Crystal, Symmetry, Case, observed, Theory, Remark, Result
CsCuSiS3, C2/m, -, -, PBEsol, -, calculated bandgap 1.9 eV
Ni3Ga2GeO8, #198, -, -, r2SCAN+U, -, ΔH_f -1.7 eV per atom
Eu3(BO3)2, C2/c, (20-1) surface, -, r²SCAN, -, γ_surf 0.6 J/m²
BaAc3Cu2N4, Amm2, compare: mixture, -, RPBE, -, volume calculated with the RPBE functional 20.43 Å³ per atom; formation energy computed using the RPBE functional -0.601 eV per atom
MnSiAs2O6, #2, -, -, r2SCAN+U, -, crystal density 3.53 g/cc; energy relative to competing phases 10 meV/atom
ZnGa5HfN7(101) surface, #21, -, -, r²SCAN, -, ionization energy 5.2 eV
orthorhombic germanium monosulfide, #62, substitutional Cl on the S site (Cl_S), -, the study of a defect in HSE06 (with r2SCAN+rVV10's lattice and size correction), -, ionisation energy of the Cl donor (E_CBM − E_D) from HSE06 0.25 eV; HSE06 defect acceptor level above the VBM 1.43 eV; HSE06-calculated depth ΔE of the deepest defect level from the closer of E_c and E_v 0.25 eV
Ga2Al4O8(O2), #58, -, -, HSE06, -, calculated bandgap 5.7 eV
CsNb3O6, #8, -, -, HSE06, -, calculated bandgap 1.7 eV
In4PbBi3, I4/mcm, (111) surface, -, r2SCAN+rVV10, -, workfunction 4.1 eV
FrCdAs, P4/nmm, -, -, r2SCAN+rVV10, -, calculated bandgap 0.5 eV
SrIr2P2, #154, -, -, r²SCAN, -, magnetization M 0.0 μB per atom
LiSrGaN2, #12, site: Sr1, -, an estimate of Ce³⁺'s light (r2SCAN+U ΔSCF and a learned potential's force constants), -, estimated Ce³⁺ Stokes shift 0.15 eV; estimated FWHM of each of the two Ce³⁺ emission bands at 300 K 155 meV
Mn2FeGaAl2(110) surface, #47, slab: large, -, r²SCAN, -, hydrogen adsorption energy calculated with the r²SCAN functional -0.42 eV
Co4Ni5Al(131) surface, #65, -, -, r²SCAN, -, workfunction 4.7 eV
Ti3VO8, #21, -, -, r2SCAN+U, the magnetic order is undecided, magnetization M 0.1 μB per atom
PbTiSnO6, #29, -, -, r2SCAN+rVV10, -, crystal density 7.39 g/cc; energy relative to competing phases 14 meV/atom; cohesive energy 5.28 eV per atom
MnFe3N4, #26, -, -, r²SCAN, -, bulk modulus B 161 GPa
LiAg5Br6, P3m1, no spin, -, r2SCAN+D4, -, crystal density 5.20 g/cc
CsTi2W7Si18N36, #187, -, -, r²SCAN, -, ΔH_f -1.1 eV per atom
TiTaWC3, #63, -, -, r²SCAN, -, bulk modulus B 335 GPa
TiAgGe2, P-1, -, -, r²SCAN, -, magnetization M 0.0 μB per atom
CuNiF6, #148, -, -, r2SCAN+U+rVV10, -, ΔH_f -1.7 eV per atom
HeLi4Mg2Zr4As2P6, P1, no spin, -, r²SCAN, -, crystal density 3.06 g/cc; cohesive energy 3.94 eV per atom
TiGe23N32, R-3m, (11-20) surface, -, r²SCAN, -, γ_surf 2.2 J/m²
Sr9Lu3ScGa2O18, #165, -, -, r²SCAN, -, volume 14 Å³ per atom
LiNi15Th16N32, #87, -, -, r²SCAN, -, volume 13 Å³ per atom
skippenite (Bi2TeSe2), R-3m, -, volume = 29.43 Å³/atom (diffraction), r²SCAN, -, volume 32 Å³ per atom
K12SiTe3F10, #229, -, -, HSE06, -, volume 23 Å³ per atom
LaMn2Ni3, #65, -, -, r²SCAN, -, magnetization M 0.0 μB per atom
OsPt3Si2, P-4m2, (100) surface, -, r²SCAN, -, γ_surf 2.0 J/m²
Nb4Al4Si2C9, #164, isolated Cu solute atom, -, r²SCAN, -, copper heat of solution 2.08 eV; solution energy of Cu referenced to its chemical potential at saturation 2.24 eV; Cu impurity relaxation volume Ω_rel -0.6 Å3; heat of solution at saturation minus that from the element 0.16 eV